Simulation summary

villiaumite (sodium fluoride) by GGA-PBEsol => Hill-averaged shear modulus G_H 31.52 GPa, Young's modulus E in the Hill approximation 77.81 GPa, C11 102.9 GPa, C12 21.79 GPa, C44 26.61 GPa, ω_max(Γ) of the simulation cell 281.4 cm^-1 [expt.: shear modulus 31 GPa (cubic, polycrystal, 293 K), Young's modulus 77 GPa (cubic, polycrystal, 293 K), C11 97 GPa (cubic, single crystal, 298 K), C12 24.2 GPa (single crystal), C44 28 GPa (villiaumite, single crystal, 298 K)]
LiF [Fm-3m] by GGA-PBEsol => Hill-averaged shear modulus G_H 53.76 GPa, Young's modulus E in the Hill approximation 130.0 GPa, C11 132.7 GPa, C12 45.37 GPa, C44 61.76 GPa [expt.: shear modulus 51.5 GPa (isotropic-solid value), Young's modulus 91 GPa, C11 111 GPa (cubic, single crystal, 298 K), C12 42 GPa (cubic, single crystal, 298 K), C44 62.8 GPa (single crystal, 300 K)]
SrGaSiH [P3m1] by GGA-PBEsol => Hill-averaged shear modulus G_H 45.53 GPa, Young's modulus E in the Hill approximation 107.4 GPa, C11 155.4 GPa, C12 36.42 GPa, C13 24.61 GPa
SrLa3Bi2 intermetallic [Immm] by SevenNet-0 (machine-learned potential) => Hill-averaged shear modulus G_H 8.58 GPa, Young's modulus E in the Hill approximation 24.03 GPa, ω_max(Γ) of the simulation cell 117.2 cm^-1, formation energy referenced to the I4/mmm phases of Sr2Bi and La2Bi 80.28 meV per atom, Poisson's ratio (Voigt–Reuss–Hill average) 0.400, longitudinal sound velocity v_l (polycrystalline) 2.684 km s⁻¹
TiWPtCu intermetallic [P4mm] by PET-OMAD-S (machine-learned potential) (remark: doubtful: the cell is unstable against strain in DFT) => Hill-averaged shear modulus G_H 57.92 GPa, Young's modulus E in the Hill approximation 159.3 GPa, C11 242.1 GPa, C12 227.0 GPa, C13 158.1 GPa, C33 343.2 GPa
L12 TiZn3 by PET-OMAD-S (machine-learned potential) => Hill-averaged shear modulus G_H 49.04 GPa, Young's modulus E in the Hill approximation 125.0 GPa, C11 126.3 GPa, C12 75.54 GPa, C44 76.03 GPa, Poisson's ratio (Voigt–Reuss–Hill average) 0.275
rock-salt silver bromide by GGA-PBEsol => Hill-averaged shear modulus G_H 10.59 GPa, Young's modulus E in the Hill approximation 29.76 GPa, C11 78.25 GPa, C12 39.71 GPa, C44 6.93 GPa [expt.: shear modulus 8.7 GPa (treated as isotropic solid), Young's modulus 25.3 GPa, C11 56 GPa (single crystal, 298 K), C12 32.7 GPa (NaCl type, single crystal, 300 K), C44 7.2 GPa (bromyrite, single crystal, 299 K)]
cubic Laves phase CaIr2 by PET-OMAD-S (machine-learned potential) => Hill-averaged shear modulus G_H 65.85 GPa, Young's modulus E in the Hill approximation 175.0 GPa, C11 243.2 GPa, C12 133.6 GPa, C44 74.47 GPa, Poisson's ratio (Voigt–Reuss–Hill average) 0.329